Calculated properties

r²SCAN predicts that the (10-10) facet of titanium phosphide TiP in P63/mmc has a work function Φ of 4.42 eV.

r²SCAN gives the (10-10) facet of La-Cu-Sn compound LaCu5Sn in P63/mmc a work function Φ of 4.12 eV.

r²SCAN gives the (10-1) facet of yttrium iridium germanide Y2IrGe in P21/m a work function Φ of 3.15 eV.

r²SCAN gives the (013) facet of Mg-Cu-Ga compound MgCu2Ga3 in Immm a work function Φ of 3.97 eV.

r²SCAN gives the (0001) facet of vanadium gold carbide V2Au4C in P-3m1 a work function Φ of 4.89 eV.

r²SCAN predicts that the (10-13) surface of LuCu2Ga in P63/mmc has a work function Φ of 3.84 eV.

r²SCAN gives the (103) facet of barium nickel phosphide BaNi2P2 in I4/mmm (spin-paired calculation) a work function Φ of 3.53 eV.

PBEsol predicts that the (201) surface of Hf2Al in I4/mcm has a work function Φ of 3.89 eV.

r²SCAN gives the (211) facet of niobium aluminum nitride Nb3Al2N in P4132 a work function Φ of 3.71 eV.

r²SCAN predicts that the (010) facet of Ta-W-Mo compound Ta6W3Mo in P21/m has a work function Φ of 4.81 eV.

r²SCAN gives the (103) facet of zirconium nickel silicide ZrNi2Si2 in I4/mmm (spin-paired calculation) a work function Φ of 4.44 eV.

r²SCAN predicts that the (011) facet of τ7-Fe2Al3Si3 (spin-paired calculation) has a work function Φ of 4.48 eV.

r2SCAN+rVV10 predicts that the (211) surface of Hf3Ge in P42/n has a work function Φ of 4.24 eV.

r2SCAN+rVV10 gives the (011) facet of scandium bismuth telluride Sc2BiTe in Pbcm a work function Φ of 3.60 eV.

r²SCAN predicts that the (321) facet of V in Im-3m has a work function Φ of 4.21 eV. In experiments on V (Im-3m), the work function is 4.3 eV.

r²SCAN predicts that the (11-2) facet of Ag-Au compound Ag3Au7 in C2/m has a work function Φ of 4.93 eV.

r²SCAN gives the (110) facet of W-Mo compound WMo3 in Fm-3m a work function Φ of 4.63 eV.

r²SCAN predicts that the (021) facet of lanthanum platinum gallium silicide La2Pt3GaSi4 in Ibam has a work function Φ of 3.99 eV.

r²SCAN gives the (001) facet of tantalum niobium oxide TaNb2O6 in P42/mnm a work function Φ of 3.17 eV.

r²SCAN gives the (131) facet of Li-Pd-Ag compound LiPd2Ag3 in Cmmm a work function Φ of 4.42 eV.

r²SCAN gives the (011) facet of vanadium aluminum carbide V5AlC2 in Immm a work function Φ of 3.87 eV.

PBEsol gives the (010) facet of scandium hafnium selenide Sc2HfSe4 in Cmmm a work function Φ of 4.22 eV.

r²SCAN gives the (102) facet of Ba-Ag-In compound BaAg2In2 in Pnma a work function Φ of 2.78 eV.

r²SCAN gives the (212) surface of Ni2PtGa in P4/mmm a work function Φ of 4.66 eV.

r²SCAN gives the (20-3) surface of Zr2Cu in C2/m a work function Φ of 3.97 eV.

r²SCAN gives the (011) facet of palladium sulfide Pd6S in P21/c a work function Φ of 5.09 eV.

r2SCAN+rVV10 gives the (001) surface of UAs2 in P4/nmm a work function Φ of 4.97 eV.

r²SCAN gives the (001) facet of yttrium iron boride YFe2B2 in I4/mmm a work function Φ of 2.49 eV.

r²SCAN predicts that the (301) facet of Nb-Al compound Nb2Al in P42/mnm has a work function Φ of 3.70 eV.

r²SCAN predicts that the (102) facet of La-Ni-Al compound LaNiAl6 in P4/mmm (spin-paired calculation) has a work function Φ of 4.30 eV.

r2SCAN+rVV10 predicts that the (221) facet of Ti-Ir compound TiIr in Pm-3m has a work function Φ of 4.07 eV.

r2SCAN+rVV10 gives the (01-1) surface of LiTi5Te10 in P-1 a work function Φ of 4.24 eV.